Li₂HfN₂ (lithium hafnium nitride) (space group P3̄m1, No. 164); the study of doping limits (r2SCAN, against HSE06's band edges); p-type Fermi-level pinning energy above the valence-band maximum 0.43 eV; n-type dopability limit below the conduction-band minimum (CBM) 0.24 eV
Lu3Zr4Pd8 (space group I4/mmm), interstitial H; r2SCAN; binding energy of a single interstitial H atom 1.04 eV; excess volume of the cell with one added H atom over the pristine cell 2.2 Å3; change in total magnetic moment of the cell on adding one H atom 0.00 Bohr magnetons
WC electrode on a bilayer dielectric of 2.4-nm-thick HfO₂ and 0.7-nm-thick SiO₂ with 2 carbon and 1 nitrogen atoms in the oxygen plane; our DFT code (LDA); threshold voltage 0.392 V; channel sheet charge density 4.03 10¹²/cm²; effective workfunction 4.61 eV; work of separation per unit area 8.46 J m-2
K3ScV2O8 (space group P-3m1); r2SCAN; calculated density 3.06 g/cc; energy relative to competing phases -32 meV/atom; cohesive energy per atom 5.55 eV atom⁻¹
10^19.55 cm⁻³ Be-doped BP from growth at 1100 °C and anion share 0.2; HSE (25% exact exchange, 33% in cubic BN); acceptor level E_A 0.0820 eV
Si: silicon with 2 Pt and 2 H added, structure fcfb01; our DFT code (PBEsol); energy referenced to the starting point -1.29 eV
GeS (germanium(II) sulfide) (space group Pca2₁, No. 29); HSE06; computed band gap 1.5 eV [experimental value: GeS (orthorhombic layered alpha-GeS, Pnma): band gap = 1.69 eV (0 K, optical absorption)]
CuGeI3 (space group P3m1); r2SCAN+rVV10; average volume per atom 32 Å3/atom
LiSr₂Cu₃Se₄ (lithium strontium copper selenide) (space group Pmn2₁, No. 31); r2SCAN+rVV10; computed minimum direct band gap 1.25 eV
BaSbO2I (space group P4/nmm); r2SCAN+rVV10; calculated density 5.88 g/cc; cohesive energy per atom 4.32 eV atom⁻¹
CuAlO2, doped with 10^20.5 cm⁻³ Mg, grown at 450 °C with anion share 1 and copper share 0.5 and 10^−0.5 bar of hydrogen, annealed at 450 °C; VASP (PBEsol) (remark: hydrogen from H2 or its compound with the anion, whichever gives it the lower chemical potential); base-10 logarithm of the hole concentration per cm³ 18.36; acceptor level E_A 0.541 eV; chemical potential excess over saturation -0.360 eV
Tb₂NiN (terbium nickel nitride) (space group P6₃/mmc, No. 194); PBEsol (remark: 4f levels left out); computed band gap 0.0 eV
Be₄P₆N₁₂S (space group Cm, No. 8); HSE06; computed minimum direct band gap 4.66 eV
Rh3Ni/Rh(111) at +1% strain; RPBE; ε_d -1.66 eV; minimum exchange energy with the second layer 0.05 eV; height of OH above the scaling line 0.00 eV
NaCuO₂ (sodium cuprate(III)) (space group Cmcm, No. 63); r2SCAN; calculated density 4.30 g/cc; energy relative to competing phases 18 meV/atom; cohesive energy per atom 3.80 eV atom⁻¹
TlGaF₆ (thallium gallium fluoride) (space group P312, No. 149); HSE06; computed minimum direct band gap 4.86 eV
Tl3SbO3 (space group P-3m1); r2SCAN+rVV10; average volume per atom 23 Å3/atom
BaInGeH (space group P3̄m1, No. 164); HSE06; computed minimum direct band gap 0.68 eV
Cs₂Cu(SH)S (space group C2/m, No. 12); r2SCAN+rVV10; average volume per atom 28 Å3/atom
perovskite caesium calcium chloride; r2SCAN; enthalpy of formation -2.6 eV atom⁻¹
RbPd₂S₂ (rubidium palladium sulfide) (space group I4/mmm, No. 139), (1 0 1) facet; r2SCAN; surface energy σ 0.1 J m-2
LiLu2Ru (space group Fm-3m); r2SCAN+rVV10; enthalpy of formation -0.3 eV atom⁻¹
Al4CO4 (space group Cmc21); r2SCAN; average volume per atom 12 Å3/atom [experimental value: volume = 12.46 Å³/atom (diffraction)]
InSe: monolayer InSe with 3 S added and 1 Se removed, structure 93ef5d; r2SCAN; energy referenced to the starting point 0.17 eV